DFT results

| Formula | Space group | Case | Theory | Remark | Result | experiment |
|---|---|---|---|---|---|---|
| cubic NaCsGeF6 | F-43m | - | DFT-PBEsol | - | K0 29 GPa | - |
| awaruite (Ni3Fe) | - | - | PW91 | - | Debye temperature ΘD from the average sound velocity 488.6 K | Ni3Fe (phase not stated): Debye temperature 400 K (calorimetric, approximate value, specific heat) |
| PdTe2 | Pa-3 | - | rVV10 | - | cell volume per atom 25.9 A^3/atom | PdTe2 (P-3m1): volume 23.90 Å³/atom (113 K, diffraction) |
| rhombohedral BaMnO3 | R3m | - | DFT-r2SCAN | doubtful | average electron effective mass 3.22 m_0 | - |
| cubic InBSH4 | F-43m | - | PET-MAD-S 1.6 (machine-learned potential) | - | G_VRH 1.88 GPa; VRH-averaged elastic modulus E 5.58 GPa; stiffness matrix element C11 60.27 GPa; stiffness matrix element C12 55.43 GPa; stiffness matrix element C44 1.59 GPa; Voigt-Reuss-Hill Poisson ratio ν_VRH 0.484 | - |
| MgZn4O5 | C2/m | +0.75% uniaxial strain along [001] | DFT-PBEsol | - | average electron effective mass 0.21 m_0 | - |
| MgZn2O3 | P3m1 | P3m1 order with 17% unlike pairs | DFT-PBEsol | - | cell volume per atom 11.9 A^3/atom | - |
| InGaAs2 | P3m1 | -3% biaxial strain in the (10-10) plane | PET-OMat-S (machine-learned potential) | - | lowest optical-branch frequency at the BZ center (negative for an imaginary mode) 37.88 cm⁻¹ | - |
| Fe2RuNi | P2/m | on the lattice of Fe2CoNi | DFT-PBEsol | doubtful | net spin moment 0.82 μ_B/atom | - |
| orthorhombic Pb2BiVO6 | Pmm2 | - | DFT-PBEsol | - | cell volume per atom 16.0 A^3/atom | Pb2BiVO6 (Pc): volume 16.36 Å³/atom (diffraction) |
| rhombohedral Sc2InAl2N5 | R-3m | uniaxial strain ε = +2% along [0001] | DFT-PBEsol | without LO-TO splitting | ω_max(Γ) 702 cm⁻¹ | - |
| monoclinic ZrPtSe4 | P2/m | - | SevenNet-0+D3(BJ) (machine-learned potential) | - | lowest optical-branch frequency at the BZ center (negative for an imaginary mode) -28.07 cm⁻¹ | - |